{"compound": "CoTi₂Se₄", "space_group": "C2/m, #12", "method": "DFT (PBEsol)", "density of states within about 0.2 eV of the Fermi energy [states/eV per atom]": 0.596, "spin polarization near the Fermi level [%]": -15.03, "maximum site-projected spin moment [μ_B]": 0.405}
{"compound": "TeSe₃O", "space_group": "P1, #1", "method": "DFT (PBEsol)", "harmonic average of the effective mass of holes over crystal directions [mₑ]": 0.740}
{"compound": "Y₂SiWO₈", "space_group": "I4̄, #82", "method": "HSE06 hybrid DFT", "formation energy per atom [eV atom⁻¹]": -3.10}
{"compound": "A15 Zr₃Sn", "space_group": "Pm3̄n, #223", "method": "r2SCAN meta-GGA", "formation energy per atom [eV atom⁻¹]": -0.40}
{"compound": "scheelite-type KTcO4", "space_group": "I41/a", "system": "+1.6% biaxial strain in the (001) plane, other dimensions held", "method": "PET-OMat-S (machine-learned potential)", "strain energy [meV per atom]": 1.205, "average in-plane stress (σxx + σyy)/2 (tensile > 0) [GPa]": 0.634}
{"compound": "MgHg₃STe₃", "space_group": "Pmm2, #25", "method": "HSE06 hybrid DFT", "remark": "doubtful", "theoretical Eg^dir [eV]": 0.617}
{"compound": "Rb₂In₂PbSn", "space_group": "P4mm, #99", "method": "DFT (PBEsol)", "remark": "doubtful", "density of states within about 0.2 eV of the Fermi energy [states/eV per atom]": 0.201}
{"compound": "YNi₄B", "space_group": "P6/mmm, #191", "system": "at p = 7.5 GPa", "method": "r2SCAN meta-GGA", "density of states within about 0.4 eV of the Fermi energy [states/eV per atom]": 0.524}
{"compound": "HAlS₂", "space_group": "Pmn2₁, #31", "method": "DFT-LDA", "remark": "doubtful: it includes the strain energy of another functional's geometry", "formation energy per atom [eV atom⁻¹]": -0.88}
{"compound": "Cd4SnTe5", "space_group": "R-3m", "method": "PET-OMat-S (machine-learned potential)", "cell volume per atom [A^3/atom]": 29.6}
{"compound": "ZnO", "space_group": "P3m1, #156", "system": "+2.4% (0001) biaxial strain", "lab value": "unstrained ZnO (P63mc): electron mass 0.28 m_e (density-of-states)", "method": "DFT (PBEsol)", "electron effective mass m* [mₑ]": 0.12}
{"compound": "Zn₄SnS₅", "space_group": "R3̄m, #166", "method": "r2SCAN meta-GGA", "density [g/cc]": 5.081, "average nearest-neighbor distance ⟨dNN⟩ [Å]": 2.574, "a [Å]": 3.666, "lattice parameter c [Å]": 45.53, "⟨dNN⟩ (Zn site, 6-fold coordination) [Å]": 2.555}
{"compound": "CdAl₂O₄", "space_group": "P4̄2m, #111", "lab value": "CdAl2O4 (Fd-3m): formation enthalpy -1917 kJ/mol, or -2.838 eV/atom (298 K, Kubaschewski's thermochemical tables)", "method": "r2SCAN meta-GGA", "formation energy per atom [eV atom⁻¹]": -2.62}
{"compound": "Rb₅RhSeO₂", "space_group": "P4/mmm, #123", "method": "r2SCAN meta-GGA", "elastic stiffness constant C44 [GPa]": 8.12, "maximum site-projected spin moment [μ_B]": 1.399, "Voigt-Reuss-Hill Poisson ratio ν_VRH": 0.298, "polycrystalline longitudinal sound velocity [km s⁻¹]": 3.198, "vt (polycrystal) [km s⁻¹]": 1.715, "Debye temperature from elastic constants [K]": 178.9}
{"compound": "rhombohedral Bi", "space_group": "R3̄m, #166", "system": "+2.25% shear, axes [11̄00] and [112̄0]", "method": "r2SCAN meta-GGA", "strain energy [meV per atom]": 1.097, "stress in shear [GPa]": 0.469}
{"compound": "As₃N₅", "space_group": "C2/c, #15", "system": "at p = 10 GPa", "method": "HSE12", "remark": "doubtful: the cell's symmetry or starting geometry may have kept it from a lower structure", "theoretical electronic band gap [eV]": 3.30}
{"compound": "PtPdSi2", "space_group": "P21/m", "system": "+3.6% biaxial strain in the (010) plane", "method": "AM05", "density of states within about 0.2 eV of the Fermi energy [states/eV per atom]": 0.281}
{"compound": "IrNi5", "space_group": "Cmmm", "method": "PET-OMat-S (machine-learned potential)", "lowest zone-center optical phonon frequency (negative if imaginary) [cm^-1]": 144.2}
{"compound": "Be₂HgZn₂Se₅", "space_group": "R3m, #160", "method": "HSE06 hybrid DFT", "theoretical electronic band gap [eV]": 1.55}
{"compound": "ZrNbSiGe", "space_group": "Pmmm, #47", "system": "-0.5% (100) biaxial strain", "method": "optB88-vdW", "density of states within about 0.2 eV of the Fermi energy [states/eV per atom]": 0.581, "Fermi-surface average of vF [10⁵ m/s]": 5.264}
{"compound": "Hf₃MoCo₂Ge₃", "space_group": "Amm2, #38", "method": "DFT (PBEsol)", "bulk modulus B0 [GPa]": 186}
{"compound": "Pd₅NiGe₄", "space_group": "Pm, #6", "system": "+1.5% strain along the [100] axis, no transverse cell relaxation", "method": "MACE-MPA-0 (machine-learned potential)", "strain energy [meV per atom]": 1.365, "uniaxial stress σ (positive in tension) [GPa]": 1.817}
{"compound": "RhPd₃", "space_group": "C2/m, #12", "method": "MS-PBEl", "density of states within about 0.2 eV of the Fermi energy [states/eV per atom]": 1.822, "Fermi-surface average of vF [10⁵ m/s]": 2.577}
{"compound": "L12 VRh₃", "method": "PET-OMat-S (machine-learned potential)", "G_VRH [GPa]": 151.7, "Hill-averaged Young's modulus [GPa]": 377.2, "elastic stiffness constant C11 [GPa]": 388.0, "elastic stiffness constant C12 [GPa]": 173.7, "elastic stiffness constant C44 [GPa]": 191.4, "Voigt-Reuss-Hill Poisson ratio ν_VRH": 0.244}